DFT results

At the r2SCAN level, BaLaFeSnO6 (#7) (alternating spin-up and spin-down (001) planes) shows a largest spin moment on one atom of 4.022 μB and an energy relative to the ferromagnetic start of -38.78 meV per Fe atom.
According to mBEEF, ordered Ge0.75Sn0.25Se0.5Te0.5 (#99) (uniaxial strain ε = +1.6% along [110]) has an energy relative to the unstrained cell of 3.121 meV/atom and a uniaxial stress, positive in tension of 2.065 GPa.
According to MACE-MPA-0 (machine-learned potential), Ta6AlGaP (P-6) has an energy of formation of -0.4 eV/atom.
At the r2SCAN+rVV10 level, rammelsbergite (nickel diarsenide) (+2.25% biaxial strain parallel to (001)) shows a density of states within about 0.2 eV of the Fermi level of 0.389 states/eV per atom, an energy relative to the unstrained cell of 9.749 meV/atom and a mean in-plane stress, positive in tension of 4.389 GPa.
According to MACE-MPA-0+D3(BJ) (machine-learned potential), LuAl2CNO (#166) has a lowest optical phonon at the zone centre (negative if imaginary) of 67.64 cm⁻¹.
In the lab, unstrained MoSi2 (I4/mmm) shows a volume of 13.42 Å³/atom (diffraction). At the SevenNet-0 (machine-learned potential) level, β-moly disilicide (#180) (uniaxial strain ε = -3% along [0001]) shows a volume of 14 Å³/atom.
According to PBEsol+DMFT, Rh3Ni (#194) (at p = 8 GPa) has a computed band gap of 0.0 eV.
In experiments on CH6BF4N3 (R3m) at ambient pressure, the volume is 9.73 Å³/atom (diffraction). According to HSE06+D3, CH6BF4N3 (#160) (at p = 4 GPa) has a volume of 8 Å³/atom.
According to SevenNet-0 (machine-learned potential), NaAgS (#67) has a shear modulus (Hill average) of 8.79 GPa, a Young's modulus (Hill average) of 23.89 GPa, a Poisson's ratio (Hill average) of 0.358, a longitudinal speed of sound in a polycrystal of 3.310 km/s, a transverse speed of sound in a polycrystal of 1.556 km/s and an elastic Debye temperature of 178.7 K.
According to PET-OMat-S (machine-learned potential), Ti3NbRu2 (#123) has an energy of formation of -0.5 eV/atom.
At the PBEsol level, A15 Cr3Pt shows an energy of formation of 0.0 eV/atom.
According to r2SCAN0, RbK4LiAs2 (R-3m) has a computed band gap of 1.9 eV.
According to SevenNet-0 (machine-learned potential), CaBeAsH (#156) has a volume of 15 Å³/atom.
According to HSE06, Pb7SnS6Se2 (#10) has an energy of formation of -0.5 eV/atom.
According to PET-OMAD-S+D3(BJ) (machine-learned potential), ordered Al0.5Ga0.5N (#164) has a volume of 9 Å³/atom.
According to PBEsol, MgAu2SnS4 (#111) has a volume of 23 Å³/atom.